Compound & Symmetry & experiment & Theory & Remark & Theoretical energy band gap [eV] \\
\hline
cesium auride oxide & Pm$\bar{3}$m, no. 221 & - & r2SCAN+rVV10 & - & 0.00 \\
TlWB$_{3}$O$_{8}$ & P1, no. 1 & - & PBEsol & - & 2.32 \\
KAgMgTe$_{2}$ & I$\bar{4}$m2, no. 119 & - & r2SCAN+rVV10 & - & 1.95 \\
alpha-PbO2-type stannic oxide & - & SnO2 (Pbcn): band gap = 3.74 eV (film, optical transmission) & evGW0 & - & 3.55 \\
SmRh$_{3}$B$_{2}$ & P6/mmm, no. 191 & - & r2SCAN & 4f levels left out & 0.00 \\
CaZnPF & P4/nmm & - & HSE06 & - & 2.10 \\
CsNaSe & P6$_{3}$/mmc, no. 194 & - & HSE06 & - & 2.86 \\
famatinite-type Cu$_{3}$SbSe$_{4}$ & - & band gap = 0.31 eV (300 K, reported gaps scatter widely, probably defects, absorption) & HSE06 & - & 0.00 \\